Calculated properties

crystal  symmetry  method  result  experimental value
double perovskite Sr$_{2}$CaWO$_{6}$  P2$_{1}$/c  HSE06+D3  lattice constant a 5.699 Å; lattice constant b 5.819 Å; lattice constant c 9.921 Å; cell angle β 125.19 degrees  a = 5.77, b = 5.854 Å (powder X-ray diffraction, on the paper's own axes)
tetragonal spinel LiZnNbO$_{4}$  -  r2SCAN+D3  lattice constant a 6.050 Å; lattice constant c 8.319 Å  a = 6.082 Å (tetragonally distorted spinel)
SrMgSnSe4  Fdd2  RPBE  lattice constant a 22.525 Å; lattice constant b 22.793 Å; lattice constant c 13.734 Å  a = 21.76, b = 21.858, c = 13.406 Å (293 K, diffraction, on the paper's own axes)
CsLu7Se11  Cmce  PBE0  lattice constant a 16.066 Å; lattice constant b 13.949 Å; lattice constant c 19.645 Å  a = 15.849, b = 13.858, c = 19.509 Å (293 K, diffraction, on the paper's own axes)
MgCu2-type CaAl$_{2}$  -  SCAN  lattice constant a 7.969 Å  a = 8.04 Å (C15 (Cu2Mg type), diffraction)
orthorhombic LuNiC$_{2}$  Amm2  r2SCANh  lattice constant a 3.467 Å; lattice constant b 4.443 Å; lattice constant c 5.921 Å  a = 3.451, b = 4.479, c = 5.986 Å (single crystal, 298 K, single-crystal XRD, on the paper's own axes)
cubic La$_{3}$S$_{4}$  I$\bar{4}$3d  r2SCAN+D4  lattice constant a 8.726 Å  a = 8.7 Å (diffraction)
C15 HfCo$_{2}$  -  HSE06+D3  lattice constant a 6.875 Å  a = 6.896 Å (C15, 298 K)